Formula; Space group; System; Method; Remark; IP [eV]; experimental value
HgS; P63mc; (10-10) surface, 3.6 Å film; PBE; -; 5.04; HgS (phase not stated): ionisation energy 5.9 eV (photoelectric threshold)
3R-MoS2; R3m; sheet, 2 layers; r2SCAN+rVV10; doubtful; 5.72; MoS2 (2H monolayer, P63/mmc): ionisation energy 6.02 eV (monolayer, UPS)
MoSeTe; P-3m1, No. 164; 2D sheet, number of layers: 2; LDA; -; 4.46; -
CdSnPBi; R3m; (11-20) surface, 8.9 Å film; PBE; -; 4.68; -
HP3-silicon(IV) sulfide; -; (110) face, film 7.6 angstroms in thickness; PBE0@PBE; -; 7.86; -
α-tin(II) selenide; -; 2D sheet, layer number N = 1; HSE06@PBE; -; 4.52; SnSe (orthorhombic (GeS-type, Pnma)): ionisation energy 4.92 eV ((100) face, XPS secondary cut-off)
MgSn2O3; P2_1/m, No. 11; (010) face, film 8.0 angstroms in thickness; PBEsol; -; 4.62; -
rocksalt strontium sulphide; -; (110) face, film 4.2 angstroms in thickness; r2SCAN; -; 4.79; -
MnZnSe2; P3m1, No. 156; (11-20) face, film 6.1 angstroms in thickness; PBEsol; -; 5.00; -
Al2O3; -; (0001) film, about 9 Å thick; optB88-vdW; -; 7.01; -
MgZn4SeTe4; Imm2, No. 44; (100) face, film 4.4 angstroms in thickness; PBE; -; 5.46; -
hexagonal diamond Sn; P63/mmc; (10-10) surface, 4.0 Å film, hydrogen-capped; PBEsol; -; 4.84; -
MgScGaO4; R3m; (11-20) surface, 4.9 Å film; revTPSS; -; 5.49; -
MgHf2O5; Cmcm, No. 63; (001) face, film 15.7 angstroms in thickness; PBE; -; 5.43; -
Sb2SeTe2; R3m, No. 160; 2D sheet, number of layers: 3; HSE03; doubtful; 5.28; -
KAg2AsO4; I-42m, No. 121; (100) face, film 11.8 angstroms in thickness; r2SCAN; -; 5.47; -